DFT results

1. Sr<sub>3</sub>TiRuO<sub>7</sub> (I4mm): PBEsol (remark: doubtful) net magnetic moment 0.03 μB/atom
2. hexagonal VReS₂Te₂ (P6̄m2), biaxially strained by +0.75% in the (0001) plane: rev-vdW-DF2 volume 20.4 Å³/atom
3. CdS (F-43m), on the lattice of CdSe: AM05 (remark: without LO-TO splitting) highest zone-center phonon frequency 181 cm-1; vs experimental value: CdS (F-43m): highest zone-centre phonon 246 cm⁻¹ (film, 4.1 nm, 100 K, in situ resonant Raman)
4. SrTlVF₆ (#163): PBE+U lattice constant a 6.156 Å, lattice constant c 9.675 Å
5. GeHfO<sub>4</sub> (Cmmm): GW (G0W0 from PBE) calculated smallest direct gap 3.369 eV
6. ordered TiSe<sub>1.25</sub>Te<sub>0.75</sub> (Pm): PBE+D3(BJ) formation energy -0.83 eV/atom
7. NaGe3P3 (Pmc21), -3% biaxial strain in the (001) plane, other dimensions held: PET-OMat-S+D3(BJ) (machine-learned potential) energy relative to the unstrained cell 12.63 meV/atom, mean in-plane stress, positive in tension -3.326 GPa
8. Ba<sub>2</sub>ZrTiO<sub>6</sub> (Pmm2), at 6 GPa: rigid-ion Morse (force field) (remark: doubtful) volume 13.4 Å³/atom
9. ordered AlP<sub>0.2</sub>As<sub>0.8</sub> (R3m), +1% biaxial strain in the (0001) plane: PBEsol hole mass (harmonic mean over directions) 0.285 m_e, energy relative to the unstrained cell 2.183 meV/atom, mean in-plane stress, positive in tension 1.586 GPa
10. In3P2As (P3m1): PBEsol volume 26.1 Å³/atom
11. chalcopyrite CdSiAs2 (I-42d): PBE mean electron effective mass 0.04 m_e
12. wurtzite InN: LDA lowest optical phonon at the zone centre (negative if imaginary) 85.19 cm⁻¹